intermetallic TaMn$_4$Ru (space group F-43m), under biaxial strain of +2% in the (111) plane | HSE | atomic volume 12.3 Å3/atom
RbNaOsO$_4$ (rubidium sodium osmium oxide) (space group I-4) | GGA-PBEsol | conduction-band effective mass 2.93 m₀
zinc-blende AlP (space group F-43m), +1% biaxial strain in the (110) plane | GFN1-xTB (tight binding) | atomic volume 21.8 Å3/atom
intermetallic MgIn$_8$ (space group I4/mmm) | GGA-PBEsol | atomic volume 24.9 Å3/atom
intermetallic LaAu$_5$ (space group P4/mmm) | PET-OMAD-S (machine-learned potential) | bulk modulus B 116 GPa
Sr2GaO4 (space group I4/mmm) | GGA-PBEsol | isotropic shear modulus μ (Hill approximation) 41.91 GPa | VRH-averaged elastic modulus E 112.0 GPa | elastic tensor component C$_{11}$ 186.4 GPa | elastic tensor component C$_{12}$ 50.44 GPa | elastic tensor component C$_{13}$ 89.23 GPa | elastic tensor component C$_{33}$ 211.6 GPa
intermetallic Fe$_4$Pd$_5$ (space group I4/mmm) | MACE-MPA-0 (machine-learned potential) (remark: without LO-TO splitting) | highest optical phonon frequency at Γ 211 1/cm
Cd$_2$Sn$_3$O$_8$ (cadmium tin oxide) (space group C2/m), at 6 GPa | GGA-PBEsol | low-frequency dielectric constant 10.3
TePI (space group P3m1), in the unit cell of TeAsI | TASK | theoretical E$_g$ (direct) 1.197 eV
Cs2PdH4 (space group P42/mnm), +3.6% uniaxial strain along [001], other dimensions held | GGA-PBEsol | theoretical E$_g$ 2.95 eV
Ta$_3$MoAl$_2$C$_2$ (tantalum molybdenum aluminum carbide) (space group P3m1) | GGA-PBEsol | E$_f$ -0.49 eV atom⁻¹
Hf$_2$ZrTi$_3$N$_6$ (hafnium zirconium titanium nitride) (space group C2/m), [100] axis strained uniaxially by -0.8% | HSE03+SOC | density of states N(E) averaged over approximately E$_F$ ± 0.4 eV 0.331 states/eV per atom | strain energy per atom 0.789 meV per atom | tension-positive uniaxial stress -3.273 GPa
Lu$_4$CNO$_2$ (space group I4/mmm) | r2SCAN+rVV10 | density of states N(E) averaged over approximately E$_F$ ± 0.2 eV 0.154 states/eV per atom
ZnAg2SiS4 (space group Pmn21) | r²SCAN (remark: without LO-TO splitting) | highest optical phonon frequency at Γ 527 1/cm
bcc V | r2SCAN+rVV10 | atomic volume 13.2 Å3/atom; vs experimental value: volume = 13.78 Å³/atom (diffraction)
intermetallic Ga$_7$Sn$_3$ (space group C2/m) | GGA-PBEsol | E$_f$ 0.03 eV atom⁻¹
Hf$_4$ZnInN$_2$ (hafnium zinc indium nitride) (space group P-6m2) | SevenNet-0 (machine-learned potential) | atomic volume 16.3 Å3/atom
α-SrSiO$_3$ (space group C2/c), under biaxial strain of +1.2% in the (001) plane | GGA-PBEsol | strain energy per atom 1.358 meV per atom | ⟨σ$_∥$⟩ (tension positive) 1.214 GPa
MgZrF$_6$ (magnesium zirconium fluoride) (space group Fm-3m) | DFT-LDA | atomic volume 15.1 Å3/atom
HfSn$_2$S$_6$ (hafnium tin sulfide) (space group R-3) | MACE-MPA-0+D3(BJ) (machine-learned potential) | elastic tensor component C$_{44}$ 13.61 GPa | Poisson's ratio (Hill) 0.272
BiLuO3 (space group R3c) | DD-RSH-CAM | theoretical E$_g$ (direct) 5.362 eV
Ti$_3$N$_2$ (titanium nitride) (space group R3m) | PET-MAD-S 1.6 (machine-learned potential) (remark: doubtful: the cell is unstable against strain in DFT) | bulk modulus B 191 GPa
intermetallic Fe$_2$Co (space group P-3m1), under biaxial strain of +3% in the (0001) plane | r²SCAN | density of states N(E) averaged over approximately E$_F$ ± 0.2 eV 0.384 states/eV per atom | spin polarisation of the electronic states near the Fermi level -32.62 % | max. atomic spin moment m$_s$ 2.997 Bohr magnetons | strain energy per atom 25.89 meV per atom | ⟨σ$_∥$⟩ (tension positive) 11.60 GPa
InSbS$_3$ (space group Cmc2$_1$) | PBEsol+D3(BJ) | atomic volume 22.1 Å3/atom
CaYGe2 (space group Amm2), on the lattice of CaYSi2 | WC | density of states N(E) averaged over approximately E$_F$ ± 0.2 eV 0.541 states/eV per atom | mean carrier speed at the Fermi energy 3.694 10⁵ m/s
RuGe$_2$ (ruthenium germanide) (space group I4/mcm) | DFT-LDA (remark: doubtful: it includes the strain energy of another functional's geometry) | E$_f$ -0.18 eV atom⁻¹
BaSi2 (space group P4332), -1% biaxial strain in the (111) plane | GGA-PBEsol (remark: without LO-TO splitting) | highest optical phonon frequency at Γ 384 1/cm; vs experimental value: BaSi2 (orthorhombic, Pnma): highest zone-centre phonon = 486 cm⁻¹ (film, Raman microscopy)
In2Al3GaP4Sb2 (space group Cm) | PET-OMat-S (machine-learned potential) | atomic volume 25.5 Å3/atom
Sb$_4$S$_5$ (space group P2$_1$), at 1 GPa | SCAN | theoretical E$_g$ 1.39 eV
CuGeF$_6$ (space group P-1), under biaxial strain of -1% in the (001) plane | r²SCAN | max. atomic spin moment m$_s$ 0.818 Bohr magnetons | strain energy per atom 0.356 meV per atom | ⟨σ$_∥$⟩ (tension positive) -0.521 GPa
Ti2ZnGa5 (space group Cmmm) | HSE | theoretical E$_g$ 0.00 eV
SbTe$_5$ (space group P2/m), under biaxial strain of +2% in the (001) plane | r²SCAN | density of states N(E) averaged over approximately E$_F$ ± 0.2 eV 0.446 states/eV per atom | strain energy per atom 3.067 meV per atom | ⟨σ$_∥$⟩ (tension positive) 0.759 GPa